- YAlWO6 [P312]: r2SCAN unit-cell parameter a 5.009 Å, cell parameter along the c axis 4.868 Å, ρ 6.212 g/cm³, nearest-neighbor distance averaged over all atoms 1.947 Å
- ordered Mg₀.₂Zn₀.₈Se₀.₂Te₀.₈ [Imm2, no. 44], +2.4% axial strain along [001] at fixed cross-section: r2SCAN static dielectric constant ε0 10.2
- Ag2CdGeSeS3 [Cm]: PET-MAD-S 1.6+D3(BJ) (machine-learned potential) average volume per atom 23.2 Å³ per atom
- Fe₃VZr₂ [R3̄m, no. 166], at p = 12 GPa: PBEsol N(E) within ~0.2 eV of EF 0.944 states/eV per atom, spin polarisation in the vicinity of the Fermi level -21.40 %, largest atomic spin magnetic moment 0.660 Bohr magnetons
- Hf₃O₈Sn [P4̄3m, no. 215]: PET-OMAD-S (machine-learned potential) average volume per atom 10.9 Å³ per atom
- AlHfLiPd [F4̄3m, no. 216]: vdW-DF-cx CBM effective mass 0.90 mₑ
- S₂Se₂SnTi [Pm, no. 6], at p = 6 GPa: r2SCAN+D3(BJ) average volume per atom 20.2 Å³ per atom
- Ni₅Os [Cmmm, no. 65]: MACE-MPA-0 (machine-learned potential) formation energy per atom 0.09 eV atom⁻¹
- Ba₃Ca₃S₅Se [Cm, no. 8]: r2SCAN ρ 3.759 g/cm³, nearest-neighbor distance averaged over all atoms 2.965 Å, unit-cell parameter a 7.454 Å, cell length b 12.91 Å, cell parameter along the c axis 7.507 Å, cell angle beta (conventional cell) 109.3 deg
- α-PbO2-type SnO2 [Pbcn], +1.8% shear strain between [010] and [100]: PBEsol calculated electronic band gap 1.24 eV; vs experiment: SnO2 (Pbcn): band gap = 3.74 eV (film, optical transmission)
- Co2AgAl [P3m1]: PBEsol average volume per atom 13.1 Å³ per atom
- AsPS₆Ti [R3, no. 146]: LDA average volume per atom 21.4 Å³ per atom